First-principles data

Task: estimate the DFT-PBE result for trigonal SnZnO$_2$ (space group P3m1, No. 156).
Answer: volume 16.6 Å³ per atom

Q: What does DFT-PBEsol give for TiCoCuAl (space group P4mm) (-0.5% uniaxial strain along [100])?
A: The volume is 12.6 Å³ per atom.

Task: estimate the DFT (LDA) result for Hf<sub>2</sub>N<sub>4</sub>RuTi (space group Pmmm) (at 4 GPa).
Answer: volume 10.2 Å³ per atom

Q: What does DFT-r2SCAN give for orthorhombic TlCu$_2$Br$_3$ (space group Cmcm, No. 63)?
A: The volume is 27.2 Å³ per atom.

Q: What does MACE-MPA-0 (machine-learned potential) give for tetragonal BaPd$_2$PAs (space group P4/mmm, No. 123)?
A: The volume is 21.9 Å³ per atom.

Q: What does PET-MAD-S 1.6 (machine-learned potential) give for PdSe2 (space group Pa-3)?
A: The volume is 20.5 Å³ per atom.
When PdSe2 (Pbca) is measured, the volume is 21.20 Å³/atom (diffraction).

Q: What does PET-MAD-S 1.6 (machine-learned potential) give for Ti2AgCu (space group P4mm)?
A: The volume is 15.6 Å³ per atom.

Q: What does SevenNet-0 (machine-learned potential) give for hexagonal TaVN$_2$ (space group P$\bar{6}$, No. 174) (-0.75% uniaxial strain along [1-100])?
A: The volume is 10.6 Å³ per atom.

Task: estimate the PBE+D3(BJ) result for trigonal ZrReS$_3$Te (space group P3m1, No. 156).
Answer: volume 20.7 Å³ per atom

Q: What does rev-vdW-DF2 give for hexagonal PbS (lead sulfide) (space group P6$_3$mc, No. 186)?
A: The volume is 27.0 Å³ per atom.
Measurements on PbS (Fm-3m) find a volume of 25.86 Å³/atom (120 K, diffraction).

Q: What does DFT-PBEsol give for CoCuO<sub>8</sub>Rh<sub>4</sub> (space group F-43m) (-2.25% [001] uniaxial strain)?
A: The volume is 10.7 Å³ per atom.

Q: What does r2SCAN+D3(BJ)-ATM give for tetragonal Ba$_3$SnTi$_2$O$_9$ (space group P4/mmm, No. 123) (-0.5% biaxial strain in the (100) plane)?
A: The volume is 13.0 Å³ per atom.

Task: estimate the TPSS result for orthorhombic ScPb$_2$NbO$_6$ (space group Pmm2, No. 25).
Answer: volume 13.9 Å³ per atom

Q: What does CHGNet 0.3.0 (machine-learned potential) give for B6P (space group R-3m) (+2% biaxial strain in the (10-10) plane)?
A: The volume is 9.0 Å³ per atom.

Task: estimate the MACE-MPA-0 (machine-learned potential) result for tetragonal ordered Ba$_3$Si$_{0.5}$Ge$_{0.5}$O$_5$ (space group I$\bar{4}$2m, No. 121).
Answer: volume 17.9 Å³ per atom

Task: estimate the MACE-MPA-0 (machine-learned potential) result for tetragonal Zn$_2$InPO$_2$ (space group I4/mmm, No. 139).
Answer: volume 15.0 Å³ per atom

Q: What does DFT-PBEsol give for tetragonal CoPd$_3$ (space group P4/mmm, No. 123) (at 8 GPa)?
A: The volume is 13.2 Å³ per atom.

Task: estimate the PET-OMAD-S (machine-learned potential) result for hexagonal ScHf$_3$ (space group P6$_3$/mmc, No. 194) (+0.8% uniaxial strain along [0001]).
Answer: volume 21.9 Å³ per atom

Task: estimate the PBE+U result for monoclinic CdMnO$_2$ (space group C2/m, No. 12) (+0.8% uniaxial strain along [100]) (remark: doubtful).
Answer: volume 12.4 Å³ per atom

Task: estimate the MACE-MPA-0 (machine-learned potential) result for InGa2AlO6 (space group R3) (-0.5% biaxial strain in the (0001) plane).
Answer: volume 10.3 Å³ per atom

Task: estimate the DFT-PBEsol result for Pd (palladium).
Answer: volume 14.5 Å³ per atom
In experiments on it, the volume is 14.71 Å³/atom (diffraction).

Task: estimate the DFT-PBE result for tetragonal ordered Cu$_2$Sb$_{0.5}$As$_{0.5}$ (space group P4mm, No. 99) (+2.25% biaxial strain in the (001) plane).
Answer: volume 16.0 Å³ per atom

Q: What does MACE-MPA-0 (machine-learned potential) give for orthorhombic NbAg$_5$Sn$_2$ (space group Pmm2, No. 25)?
A: The volume is 19.3 Å³ per atom.

Q: What does DFT-PBEsol give for In5Sb4As (space group R3m)?
A: The volume is 33.4 Å³ per atom.